DFT results

1. Co2FeAl in Fm-3m, +0.75% uniaxial strain along [111]: optB88-vdW N(E) within ~0.2 eV of EF 0.286 states/eV per atom, mean Fermi speed 5.928 10⁵ m/s, spin polarisation near the Fermi level 49.80 %, largest single-site spin moment (m_max) 2.698 μ_B, E_strained − E_unstrained 0.606 meV/atom, uniaxial stress (+ tensile, − compressive) 2.343 GPa; vs lab value: CoFe0.5Al0.5 (Pm-3m): ordered moment = 2.68 μB (film, 10 nm, for Fe, 300 K, XMCD sum rules)
2. Ca2Ge3Mn4Pb in Amm2, #38, on the lattice of Ba2Mn4PbGe3: DFT (PBEsol) (remark: doubtful) N(E) within ~0.2 eV of EF 0.582 states/eV per atom
3. Ba2Sb in Fm-3m, on the lattice of Ba2As: hybrid DFT (HSE06) N(E) within ~0.2 eV of EF 0.462 states/eV per atom, mean Fermi speed 4.905 10⁵ m/s
4. W2GaC in R3m: WC N(E) within ~0.2 eV of EF 0.625 states/eV per atom, mean Fermi speed 4.361 10⁵ m/s